crystal; symmetry; functional; volume [Å³/atom]; experiment
VMo2C2; Pnma; DFT-r2SCAN; 11.1; -
ZnNiCo3O8; Cm; r2SCAN+U; 10.0; -
Cd2AuScTe4; P-3m1; DFT-r2SCAN; 34.7; -
LiVN2; Cc; DFT-r2SCAN; 8.9; -
Na4MnOF4; R3m; r2SCAN+U; 12.5; -
Sr2Ru2GeN; Immm; DFT-r2SCAN; 21.0; -
O1-NiO2; -; r2SCAN+rVV10; 9.6; -
CuPt-ordered In2SbAs; R3m; DFT-PBE; 33.0; -
ZrB6O9Te2; P321; r2SCAN+rVV10; 14.1; -
InCl; Pm-3m; HSEsol; 26.4; InCl (P213): volume 29.56 Å³/atom (diffraction)
RbBiMgPdO6; P312; DFT-r2SCAN; 17.1; -
Ba2CoMoO6; I4/mmm; DFT-r2SCAN; 13.2; Ba2CoMoO6 (Fm-3m): volume 13.22 Å³/atom (diffraction)
LiMnN; P4/nmm; r2SCAN+rVV10; 10.1; -
Li8Bi2O7; Cm; DFT-r2SCAN; 11.9; -
Cu3Be2Zn; P4/mmm; DFT-r2SCAN; 10.5; -
RbTaF5; C2/c; r2SCAN+rVV10; 16.4; -